First-principles data

## NiAs-type NiSb
r2SCAN results
bulk modulus K: 124 GPa

## InAlP2 (P3m1, #156), -0.8% (0001) biaxial strain
GW (G0W0 from PBE) results
calculated band gap: 2.04 eV
experimental value: Al0.5In0.5P (alloy, F-43m): smallest direct gap = 2.69 eV (film, 5 K)

## Ca2ZnN2 (I4/mmm, #139)
HSE06@PBE results
calculated E_g (direct): 1.977 eV
experimental value: smallest direct gap = 1.9 eV (crystalline Ca2ZnN2, powder)

## D022 VAl3, +2% (001) biaxial strain
PBEsol results
average volume per atom: 14.9 Å^3/atom

## SrGaGeH (P3m1, #156)
HSE06@PBE results
calculated band gap: 0.97 eV

## LiI (Fm-3m), +2% uniaxial strain along [001], other dimensions held
GW (G0W0 from PBE) results
calculated band gap: 6.00 eV
experimental value: unstrained LiI (Fm-3m): band gap = 5.9 eV

## K2S (Fm-3m)
PBEsol results
average volume per atom: 32.5 Å^3/atom
experimental value: volume = 33.65 Å³/atom (diffraction)

## 1T-SnS2
PBE+D3(BJ) results
second-order elastic constant C33: 31.01 GPa
second-order elastic constant C44: 11.57 GPa
VRH Poisson's ratio: 0.236
experimental value: C33 = 39 GPa (2H (also labelled 1T), trigonal berndtite, single crystal, 295 K, rho*v_L^2 from time-domain Brillouin scattering velocity)

## body-centered cubic V, pressurized to 16 GPa
revPBE results
N(E) within ~0.2 eV of E_F: 1.580 states/eV per atom
Fermi-surface average of v_F: 4.423 10⁵ m/s
directionally averaged bare plasma frequency: 9.052 eV
orientation-averaged ρλ product: 3.155 10⁻¹⁶ Ω m²
experimental value: V (Im-3m) at ambient pressure: plasma energy = 5.2 eV

## OsP2 (Immm, #71)
PET-OMAD-S (machine-learned potential) results
remark: doubtful
frequency of the highest optical mode at Γ in the computed cell: 389.9 cm^-1

## In3AlSb4 (P-43m, #215)
PBEsol results
calculated density: 5.367 g/cm3
mean nearest-neighbour distance: 2.739 Å
a: 6.428 Å
mean bond length between the Al site and its 4 nearest neighbours: 2.693 Å

## ZrMo2 (Fd-3m, #227), lattice parameters set to ZrZn2 values
r2SCAN results
λ_ep: 0.294
electron MFP at 300 K: 10.82 nm

## GaBAs2 (R-3m, #166)
r2SCAN results
N(E) within ~0.2 eV of E_F: 0.370 states/eV per atom
Fermi-surface average of v_F: 10.24 10⁵ m/s

## Pb2ZnSe2Te (I4/mmm, #139)
LDA results
remark: without LO-TO splitting
highest optical phonon frequency at Γ: 156 cm^-1

## NaSbF6 (Fm-3m), at 6 GPa
LDA results
remark: doubtful
hole effective mass m_h* harmonically averaged over directions: 3.305 m0

## CdHgS2 (P3m1, #156)
PBEsol results
remark: without LO-TO splitting
highest optical phonon frequency at Γ: 291 cm^-1

## 3C-SiC (F-43m)
PBE results
hole effective mass m_h* harmonically averaged over directions: 0.501 m0
experimental value: hole mass = 0.45 m_e (3C)

## diamond-cubic Ge (Fd-3m, #227), pressurized to 2 GPa
PBEsol results
VRH Poisson's ratio: 0.233
longitudinal sound velocity v_l (polycrystalline): 5.157 km/s
transverse elastic wave velocity in the polycrystal: 3.043 km/s
Debye temperature (elastic): 357.3 K
experimental value: Ge (Fd-3m) at ambient pressure: longitudinal speed of sound = 5400 m/s (low frequency); Ge (cubic, Fd-3m) at ambient pressure: transverse speed of sound = 3.207 km/s (0 K); Ge (diamond cubic, Fd-3m) at ambient pressure: Poisson's ratio = 0.278 (125 to 375 K); Ge (diamond, Fd-3m) at ambient pressure: Debye temperature = 370 K (0 K)

## IrRh3Al4 (Im-3m, #229)
PET-OMAD-S (machine-learned potential) results
average volume per atom: 13.2 Å^3/atom

## BeZnSeTe (R3m, #160), -2% (0001) biaxial strain
PBEsol results
bulk modulus K: 71 GPa

## TiNb (Pm-3m, #221)
MACE-MPA-0 (machine-learned potential) results
average volume per atom: 17.6 Å^3/atom

## SrMg2N2 (P-3m1, #164), +1.6% (0001) biaxial strain
PBEsol results
(0001) out-of-plane strain: -0.909 %

## half-Heusler ScNiSb, -0.5% (111) biaxial strain
PBEsol results
remark: doubtful: the gap is so narrow that the bands may be inverted
effective mass of electrons: 0.80 m0

## Pt (Fm-3m), at 6 GPa
PW91 results
calculated band gap: 0.00 eV
experimental value: Pt (Fm-3m) at ambient pressure: band gap = 0 eV (a metal, no gap)